DFT results

| formula | space group | system | functional | remark | mean atomic volume [Å³/atom] | expt. |
|---|---|---|---|---|---|---|
| TaW₄ | R3̄m | +1% (112̄0) biaxial strain | OFR2 | - | 16 | - |
| Ba3GeS4O | R3m | - | mBEEF | - | 29 | - |
| SC16 gallium arsenide | - | +1.5% (111) biaxial strain | HISS | - | 21 | unstrained GaAs (F-43m): volume = 22.59 Å³/atom (diffraction) |
| CaS₃ (calcium trisulfide) | Aea2 | - | SevenNet-l3i5 (machine-learned potential) | doubtful: it relaxed to a cell whose proportions differ from the given one's by over 8% | 23 | - |
| Ca₂Pd₂Zn | C2/m | - | PET-OMAD-S (machine-learned potential) | - | 21 | - |
| TiMoS₃Se | P3m1 | +0.75% strain applied along the [112̄0] axis | BEEF-vdW | - | 21 | - |
| Ta₃N | P6̄m2 | - | r2SCAN+SOC | - | 15 | - |
| ZrAl₇ | Fm3̄m | - | PET-MAD-S 1.6 (machine-learned potential) | - | 17 | - |